First-principles data

crystal; symmetry; case; method; remark; volume [Å³/atom]; experiment
NbN; P63mc; -; PW91; -; 13.5; NbN (Fm-3m): volume = 10.57 Å³/atom (diffraction)
Mo2S2TeSe; P3m1; -0.5% uniaxial strain along [11-20]; rev-vdW-DF2; -; 20.0; -
ordered Sn0.5Ge0.25Si0.25O2; Cmm2; -3.6% (010) biaxial strain; DFT (PBEsol); -; 9.7; -
ScGaO3; R32; -; DFT-LDA; -; 10.4; -
TiMn2; P63/mmc; -2.25% biaxial strain in the (0001) plane; r2SCAN meta-GGA; -; 12.1; unstrained TiMn2 (P63/mmc): volume = 13.38 Å³/atom (diffraction)
WMo2S6; Cm; -0.75% uniaxial strain along [010]; MACE-MPA-0+D3(BJ) (machine-learned potential); -; 17.5; -
ordered In0.5GaAl0.5O3; Cm; -; DFT (PBEsol); -; 11.2; -
ordered AlP0.5As0.5; R3m; at 6 GPa; PET-OMAD-S (machine-learned potential); -; 20.2; -
ordered Mg0.2Zn0.8O; Cm; -0.5% (100) biaxial strain; DFT (PBEsol); -; 11.8; -
fcc Ni; -; -; DFT (PBE); -; 10.9; volume = 10.94 Å³/atom (293 K, diffraction)
antifluorite Rb2Te; Fm-3m; -; WC; -; 50.7; -
ordered Ba0.75Ca0.25F2; Pm-3m; -; PET-MAD-S 1.6+D3(BJ) (machine-learned potential); -; 17.9; -
Ca3Ag3AsP2; P-62m; ordered P-62m structure with 67% unlike-atom pairs; DFT (PBEsol); -; 19.6; -
Bi2Sr2MgCu2O8; I4/mmm; at 1.5 GPa; PBE+D3; -; 14.0; -
SiGe; P63mc; -4.5% biaxial strain in the (0001) plane; GFN1-xTB (tight binding); -; 21.7; -
TiW4; C2/m; -; DFT-LDA; -; 15.3; -
InVP2I2; P-6m2; -; PBE+D3(BJ); -; 25.2; -
h-BN; P63/mmc; +3.6% uniaxial strain along [1-100]; rev-vdW-DF2; -; 9.2; unstrained BN (P63/mmc): volume = 9.04 Å³/atom (diffraction)
PbSnSSe; Pmm2; ε_[001] = -3%, uniaxial; DFT-LDA; -; 25.1; -
zinc-blende AlAs; F-43m; -1.5% biaxial strain in the (001) plane; GFN1-xTB (tight binding); -; 21.4; unstrained AlAs (F-43m): volume = 22.67 Å³/atom (diffraction)
PbGe; P3m1; -; SCAN; -; 31.5; -
P-AuBr; -; ε_[100] = -4.5%, uniaxial; PBE+D4; -; 27.1; unstrained AuBr (P42/ncm): volume = 28.02 Å³/atom (diffraction)
LiSrEuPb3; Fmmm; -; PBE+U; -; 31.6; -
MoAl5; R-3c; -; EAM (force field); doubtful: it relaxed to a cell whose proportions differ from the given one's by over 8%; 17.0; volume = 15.47 Å³/atom (diffraction)